Computed values

According to DFT (PBEsol), AlPt<sub>7</sub> (space group Fm-3m) (uniaxial [111] strain of +3%, laterally clamped) (remark: doubtful: the average over energy may be far from the value at the Fermi level itself, and can even change the other way) has an average DOS within approximately ±0.2 eV of the Fermi level of 1.109 states/eV per atom.

According to DFT-LDA, Ti5Pd (space group P4/mmm) (+0.8% uniaxial strain along [001]) has an average DOS within approximately ±0.2 eV of the Fermi level of 1.287 states/eV per atom.

According to MACE-MPA-0 (machine-learned potential), V2RhAuNi8 (space group P-4m2) (remark: without LO-TO splitting) has a highest phonon wavenumber at q = 0 (without LO–TO splitting) of 394 cm-1.

According to HSE06 hybrid DFT, FeMnCsCl<sub>6</sub> (space group P312) (remark: not the ground state) has a highest spin moment of any atom of 4.613 μ_B.

At the PET-OMat-S (machine-learned potential) level, SnZnCa<sub>2</sub> (space group Fm-3m) shows a Voigt–Reuss–Hill shear modulus of 24.42 GPa, a polycrystalline Young's modulus (Hill) of 59.14 GPa, a second-order elastic constant C<sub>11</sub> of 57.68 GPa, a second-order elastic constant C<sub>12</sub> of 22.26 GPa, a second-order elastic constant C<sub>44</sub> of 30.29 GPa and a ν<sub>H</sub> of 0.211.

According to DFT (PBEsol), wurtzite cadmium(II) selenide (-2.4% [1-100] uniaxial strain) has a volume per atom of 27.9 Å³ per atom. When unstrained CdSe (P63mc) is measured, the volume is 28.05 Å³/atom (diffraction).

According to B1WC, Cd<sub>5</sub>Hg<sub>3</sub>S<sub>7</sub>Se (space group P3m1) (in the Hg<sub>3</sub>Zn<sub>5</sub>S<sub>7</sub>Se lattice) has a calculated direct gap E<sub>g</sub>,dir of 1.364 eV.

According to DFT (PBEsol), PdRuTi<sub>6</sub> (space group Pm-3) has an average DOS within approximately ±0.2 eV of the Fermi level of 1.375 states/eV per atom.

At the HSE06@PBE level, AlGa<sub>5</sub>P<sub>2</sub>As<sub>4</sub> (space group Pmm2) (under +5.4% shear between [010] and [001]) shows a calculated direct gap E<sub>g</sub>,dir of 1.638 eV.

According to r2SCAN meta-GGA, Sr3SiO (space group Imma) has a volume per atom of 25.7 Å³ per atom. In experiments on Sr3SiO (Pnma), the volume is 25.54 Å³/atom (diffraction).

At the WC level, Pb<sub>2</sub>NiCoZr<sub>2</sub> (space group P-4m2) shows a ΔE<sub>f</sub> of -0.26 eV/atom.

At the DFT (PBEsol) level, iron monoaluminide (space group R-3m) (remark: not the ground state) shows a crystal density of 5.446 g/cm3, a mean NN distance of 2.558 Å, a unit-cell edge length a of 2.673 Å, a unit-cell edge length c of 12.24 Å and a d<sub>min</sub>(Fe–any atom) of 2.558 Å. Experiment gives FeAl (Pm-3m) a density of 5.56 g/cm³.

At the r²SCAN+rVV10 level, Mo<sub>3</sub>TaSe<sub>8</sub> (space group P-6m2) (+0.8% (0001) biaxial strain) shows an average DOS within approximately ±0.4 eV of the Fermi level of 0.197 states/eV per atom.

According to r²SCAN+D3(BJ), stannic sulfide (space group R-3m) (+1.5% (10-10) biaxial strain) (remark: doubtful) has a hole effective mass (harmonic mean over directions) of 1.425 m_0.

According to MACE-MPA-0 (machine-learned potential), Ga<sub>3</sub>Ge<sub>2</sub> (space group R-3m) (remark: doubtful: it relaxed to a cell whose proportions differ from the given one's by over 8%) has a volume per atom of 19.9 Å³ per atom.

At the HSE12 level, ZnCo<sub>2</sub>W (space group P4/mmm) shows an average DOS within approximately ±0.2 eV of the Fermi level of 0.404 states/eV per atom, an average Fermi velocity of 7.050 10⁵ m/s, a Voigt–Reuss–Hill shear modulus of 127.3 GPa, a polycrystalline Young's modulus (Hill) of 323.0 GPa, a second-order elastic constant C<sub>11</sub> of 442.4 GPa and a second-order elastic constant C<sub>12</sub> of 122.6 GPa.